Calculated properties

| formula | space group | system | functional | remark | result | expt. |
|---|---|---|---|---|---|---|
| SrY$_2$IrPt | No. 59 | no spin | r²SCAN+rVV10 | - | theoretical bandgap energy 0.00 eV | - |
| SrGeSi3O9 | P-6c2 | - | r2SCAN | - | crystallographic density D$_x$ 3.70 g/cm³; formation energy with respect to competing phases 0 meV/atom; cohesive energy of the solid 6.08 eV/atom | - |
| sodium hexafluoroplumbate(IV) | No. 162 | - | r²SCAN+rVV10 | - | volume per atom 13.9 Å^3/atom | - |
| SnMe3(OCH2CF3), 250 °C | - | - | B3LYP-D3(BJ) saddle energies with OrbMol vibrations in transition-state theory and a hole-coating simulation | - | log₁₀(exposure to coat the hole/(Pa·s)) 4.29; common logarithm of the covered fraction of the less reactive surface -0.61 | - |
| (HF)(H2S)(HOCl) | - | - | counterpoise-corrected MP2/CBS with CCSD(T) correction for pairs and strains | - | per-molecule binding energy E$_{bind}$/N 16.2 kJ/mol | - |
| Ag | Fm-3m | - | r2SCAN | - | volume per atom 17.3 Å^3/atom | volume 17.06 Å³/atom (diffraction) |
| filled skutterudite NdPt$_4$Ge$_{12}$ | - | - | r2SCAN | - | volume per atom 19.0 Å^3/atom | - |
| BaCu$_4$Se$_3$ | No. 166 | - | r2SCAN | - | volume per atom 20.1 Å^3/atom | - |
| Na5(N3)Cl4 | C2/m | - | r2SCAN | - | self-trapping energy for holes 0.87 eV; single-particle level of the hole polaron measured from the VBM 1.89 eV | - |
| NaAgCrO$_5$ | No. 15 | - | r²SCAN+U | - | magnetic moment 0.00 μB per atom | - |
| NpAu$_2$In | No. 225 | - | the Hubbard-I limit (on PBEsol, with multiplets scaled as the lanthanides' are) | - | f-ion oxidation state (Hubbard-I) 3; valence-band-to-f charge-transfer energy in the Hubbard-I approximation 3.4 eV | - |
| VN metal gate on 1.8 nm of HfO$_2$ over 0.7 nm of SiO$_2$ with 2 aluminum atom(s) in the capping plane and with 3 oxygen-plane and 4 contact-plane sites vacant | - | - | Our DFT code (LDA) | - | threshold voltage (Vt) 0.710 V; log10(J$_G$) -6.64 A/cm²; effective metal work function 4.91 eV; work of separation 7.07 J m-2 | - |
| Ac$_2$BiI$_2$ | No. 164 | - | vdW-DF-cx | - | exfoliation energy 12.7 meV Å⁻² | - |
| GaAs with 25% GaP, doped with 10^20.7 cm⁻³ Zn, grown at 1000 °C with anion share 0 | - | - | VASP (PBEsol) | in holes, at the solubility limit | log10 of the doping limit in cm⁻³ 20.13 | - |
| Cs3Sc(AsO4)2 | P-3m1 | - | r2SCAN | - | crystallographic density D$_x$ 4.78 g/cm³; formation energy with respect to competing phases -19 meV/atom; cohesive energy of the solid 4.63 eV/atom | - |
| Sr2ScSn2 | Cmmm | - | r2SCAN | - | E$_f$ -0.72 eV/atom | - |
| monoclinic rubidium tantalate | No. 12 | - | r2SCAN | - | E$_f$ -2.85 eV/atom | - |
| Pd2PrH2 | P6/mmm | (10-10) facet | r2SCAN | - | work function 4.18 eV | - |
| CaAlGeH | No. 166 | - | r²SCAN+rVV10 | - | crystallographic density D$_x$ 3.22 g/cm³; formation energy with respect to competing phases 20 meV/atom; cohesive energy of the solid 3.63 eV/atom | - |
| LaSnI | No. 164 | - | r²SCAN+rVV10 | - | crystallographic density D$_x$ 5.74 g/cm³; formation energy with respect to competing phases 142 meV/atom; cohesive energy of the solid 4.20 eV/atom; Fermi-level density of states 0.37 per eV per atom | - |
| dimercury sulfate | No. 13 | - | HSE06+D3 | - | E$_f$ -1.02 eV/atom | formation enthalpy -740 kJ/mol (298.15 K, CODATA evaluation of measurements) |
| LiYTe$_2$ | No. 166 | - | r²SCAN+rVV10 | - | crystallographic density D$_x$ 5.11 g/cm³; cohesive energy of the solid 4.27 eV/atom | - |
| NpSi$_3$ | No. 221 | - | r2SCAN | - | E$_f$ -0.30 eV/atom | - |
| rhodium ditelluride(100) slab | No. 205 | - | RPBE | - | DFT (RPBE) adsorption energy for O* 2.00 eV; RPBE adsorption energy of OH 0.84 eV; E$_{ads}$(O) − E$_{ads}$(OH) (RPBE) 1.16 eV | - |
| TiN/1.8 nm HfO$_2$/0.74 nm SiO$_2$ gate stack with 1 N in the O layer | - | - | PBE | - | work of separation 5.04 J m-2 | - |
| Li2Ca3Rh7 | R-3m | - | r2SCAN | - | volume per atom 17.0 Å^3/atom | - |
| SrTaAsO$_6$ | No. 149 | - | PBE | - | crystallographic density D$_x$ 5.81 g/cm³; formation energy with respect to competing phases 55 meV/atom; cohesive energy of the solid 5.83 eV/atom | - |
| scandium on fourteen monolayers of aluminum nitride on GaN at a strain of −2.4% with indium in atomic plane 2 of the channel | - | - | Our DFT code (PBE) | planes in order from the GaN | sheet carrier density n$_s$ 36.2 10¹²/cm²; average Φ$_B$ 1.71 eV; minimum buckling height of the nitride planes 0.60 Å; 2D electron gas depth 3.75 Å; subband spacing 1.10 eV | - |
| Li-doped (10^17.5 cm⁻³) CuI alloyed with 35% CuBr and grown at 300 °C with an anion share of 1 | - | - | VASP (PBEsol with hybrid band edges) | - | log₁₀ of the valence-band hole concentration in cm⁻³ 18.79; acceptor energy level 0.181 eV; common logarithm of the compensating charge per cubic centimetre 18.11 | - |
| Eu2O2Te | I4/mmm | - | r2SCAN | - | E$_f$ -2.69 eV/atom | - |
| neptunium diboride | No. 191 | - | PBE | - | largest atom-resolved magnetic moment 2.09 μ_B; saturation magnetisation μ_0M_s 0.00 T; unsigned degree of spin polarisation at E$_F$ 0.0 %; ferromagnetic stabilization energy relative to the lowest competing magnetic order -50 meV per magnetic atom | saturation moment per atom 0.1 μB (AlB2 type, approximate, magnetization) |
| TlCu$_3$O$_2$ | No. 166 | - | r²SCAN+rVV10 | - | E$_f$ -0.51 eV/atom | - |